First-principles data

* monoclinic InGaAlP3 (#9): DFT-HSE06 ΔHf -0.52 eV per atom
* monoclinic In4NAs3 (#4), V(In)^{×} (site 2 of 4), pure-element reservoirs, 32-atom supercell: DFT-r2SCAN (remark: doubtful: it includes the strain energy of another functional's geometry) defect formation enthalpy ΔHf 2.12 eV
* CsAu2P (Cmcm): DFT-PBEsol harmonic mean of the directional hole effective masses 0.567 mₑ
* monoclinic GeSiC (#8), V(Si)^{×} (next to 1 C), calculated in a cell of 36 atoms: r2SCAN+SOC average DOS within approximately ±0.4 eV of the Fermi level 0.155 states/eV per atom
* tetragonal Cd3SnTe4 (#121), V(Sn)^{×}, calculated in a cell of 32 atoms: vdW-DF2 (remark: doubtful) total spin moment ms of the cell 0.000 μ_B
* L-Mg2NF, (110) surface, film 4.4 angstroms in thickness: DFT-HSE06 theoretical band-gap energy 1.09 eV
* IrBiS (P213): DFT-HSE06 ΔHf -0.41 eV per atom
* tetragonal Ba2Ca2P2O (#139): DFT-r2SCAN bulk modulus 53 GPa
* cubic ScRh3 (#221): PET-OMat-S (machine-learned potential) mean atomic volume 15.1 A^3/atom [lab value: volume 14.93 Å³/atom (diffraction)]
* SiBiTe3, Pb(Bi) in a sheet, site fraction 1/6: DFT-r2SCAN a-axis length 7.328 Å, thickness t measured between outermost atomic centres 4.017 Å, average bond length at the dopant site (6 nearest neighbors) 3.211 Å, ΔA_atom/A_atom -0.201 %
* Mg5VRh6 (Cmmm), (010) surface, 12.9 Å film: DFT-PBEsol γ_surf 1.54 J m-2
* monoclinic TiSTe (#10), 2D sheet, 4L: HSE06+D3(BJ) theoretical band-gap energy 0.00 eV
* tetragonal Sc5In2Al (#139): DFT-r2SCAN mean atomic volume 22.1 A^3/atom
* monoclinic ScBi4SbTe9 (#8), 2D sheet, 1 ML: HSE06+D3(BJ) (remark: doubtful) electron affinity 4.24 eV
* monoclinic Ta3MoN4 (#10), (110) surface, film 10.0 angstroms in thickness: DFT-PBEsol γ_surf 2.41 J m-2
* orthorhombic Cd2SSe (#24), Sb(S) (site 1 of 2), site fraction 1/8: r2SCAN+rVV10 (remark: doubtful) theoretical largest gap near EF 0.428 eV